Calculated properties

crystal; symmetry; case; functional; remark; mean atomic volume [Å^3/atom]; experiment
SnGe6Pb; P3m1; +2.25% (0001) biaxial strain; r²SCAN; -; 28; -
Y5Pb3; P63/mcm; +2% (10-10) biaxial strain; r²SCAN; -; 30; -
marcasite-type ruthenium diarsenide; -; +3% (001) biaxial strain; GGA-PBE; -; 18; unstrained RuAs2 (Pnnm): volume = 16.61 Å³/atom (diffraction)
Co2NiCu2; R3m; -0.5% (0001) biaxial strain; MACE-MPA-0 (machine-learned potential); -; 11; -
α-tantalum; -; P = 10 GPa; AM05; -; 17; Ta (Im-3m) at ambient pressure: volume = 18.06 Å³/atom (diffraction)
Rb2SnBr4Cl2; I4/mmm; -; r²SCAN; -; 33; -
BaAl2TiO6; P4/mmm; P = 1.5 GPa; PET-OMat-S (machine-learned potential); -; 11; -
NaLiNb2O6; R3; +0.75% (11-20) biaxial strain; GGA-PBEsol; -; 11; -
CoNi; R-3m; -; MEAM (force field); -; 11; -
Ba2ScTaO6; Pmm2; -; GGA-PBE; -; 14; -
Si2GeSn; R3m; -1% uniaxial strain along [11-20]; CHGNet 0.3.0 (machine-learned potential); doubtful: it relaxed to a cell whose proportions differ from the given one's by over 8%; 24; -
tetragonal CuMnAs; P4/nmm; -3% biaxial strain in the (001) plane; MACE-MPA-0 (machine-learned potential); -; 14; -